First-principles data

trigonal Zn₃S₂Se (P3m1, no. 156)
functional: mBJ
calculated smallest direct gap: 3.116 eV

L12 Fe₃Al
functional: SevenNet-l3i5 (machine-learned potential)
remark: without LO-TO splitting
highest optical phonon frequency at Γ: 351 cm^-1

willemite-II Si3N4 (I-43d), -0.5% biaxial strain in the (001) plane
functional: PW91
calculated smallest direct gap: 4.238 eV
experiment: unstrained Si3N4 (γ, spinel, Fd-3m): band gap 5.05 eV

monoclinic In₂Ga₃Al₃N₈ (Pm, no. 6), Pm atomic arrangement with 60% mixed pairs
functional: DFT (PBEsol)
cell volume per atom: 12.0 Å3/atom

TaMoS2Se2 (P-6m2), +2.4% biaxial strain in the (0001) plane
functional: r2SCAN+D3(BJ)
electronic density of states near the Fermi level (within about 0.2 eV): 0.429 states/eV per atom
strain energy per atom: 17.54 meV/atom
average of the two in-plane principal stresses (tension taken as positive): 5.576 GPa

monoclinic Pb₄SSe₂Te (C2/m, no. 12), +2% [010] uniaxial strain
functional: DFT (PBEsol)
strain energy per atom: 1.954 meV/atom
uniaxial stress (+ tensile, − compressive): 1.104 GPa

orthorhombic RuWO₅ (Amm2, no. 38), +1.5% (100) biaxial strain
functional: DFT (r2SCAN)
remark: doubtful: it includes the strain energy of another functional's geometry
strain energy per atom: 5.380 meV/atom

hexagonal InBeAs (P6₃/mmc, no. 194)
functional: DFT (PBE)
E_form: 0.01 eV/atom

monoclinic GeCO₄ (Cc, no. 9)
functional: DFT (PBE)
cell volume per atom: 12.7 Å3/atom

AlBNP (P3m1)
functional: hybrid DFT (HSE06)
calculated E_g: 2.13 eV

monoclinic Na₃Cr₃GeO₈ (P2/m, no. 10), +1% [010] uniaxial strain
functional: DFT (PBEsol)
cell volume per atom: 10.7 Å3/atom

trigonal Al₂InGa₃N₃Sb₃ (P31m, no. 157)
functional: DFT (PBEsol)
E_form: -0.17 eV/atom

monoclinic WMoO₆ (Pm, no. 6), -1.2% [010] uniaxial strain
functional: rVV10
remark: without LO-TO splitting
highest optical phonon frequency at Γ: 1002 cm^-1

stannite Cu₂ZnGeSe₄ (I4̄2m, no. 121)
functional: PET-OMat-S (machine-learned potential)
cell volume per atom: 22.5 Å3/atom
experiment: volume 21.73 Å³/atom (diffraction)

trigonal Sb₂O₃ (P3̄m1, no. 164)
functional: PW91
cell volume per atom: 14.6 Å3/atom
experiment: Sb2O3 (Fd-3m): volume 17.34 Å³/atom (diffraction)

AlSc4N5 (I4/m), +1.5% uniaxial strain along [001]
functional: GLLB-SC
calculated E_g: 1.68 eV

TiMo (Cmmm), -1% biaxial strain in the (001) plane
functional: EAM (force field)
remark: doubtful: it relaxed to a cell whose proportions differ from the given one's by over 8%
strain energy per atom: 3.588 meV/atom
average of the two in-plane principal stresses (tension taken as positive): -3.538 GPa

tetragonal Al₂AsPO₈ (I4̄, no. 82), -1.2% (001) biaxial strain
functional: HSE06@PBE
calculated E_g: 6.71 eV

monoclinic Au₂CuSn₃ (C2/m, no. 12), -2% [010] uniaxial strain
functional: DFT (PBE)
cell volume per atom: 22.2 Å3/atom

orthorhombic TaNb₂P₃ (Fdd2, no. 43), -0.75% (001) biaxial strain
functional: PET-OMAD-S (machine-learned potential)
cell volume per atom: 15.4 Å3/atom

orthorhombic Y₂Se₂HI (Pmm2, no. 25), -3% (010) biaxial strain
functional: PET-MAD-S 1.6 (machine-learned potential)
cell volume per atom: 23.6 Å3/atom

tetragonal TaNbCo₆ (P4/mmm, no. 123)
functional: DFT (PBEsol)
elastic stiffness c33: 406.9 GPa
elastic stiffness c44: 184.5 GPa

rhombohedral Al₂Ga₃N₃Sb₂ (R3m, no. 160)
functional: rev-vdW-DF2
E_form: -0.23 eV/atom

monoclinic Sc₃GaAlN₅ (Cm, no. 8)
functional: PET-OMAD-S (machine-learned potential)
G_H: 136.9 GPa
Hill-averaged Young's modulus: 338.1 GPa
Poisson's ratio (Hill): 0.235
v_L (polycrystal): 9.009 km s⁻¹
polycrystalline shear wave velocity: 5.304 km s⁻¹
Θ_D (elastic): 804.6 K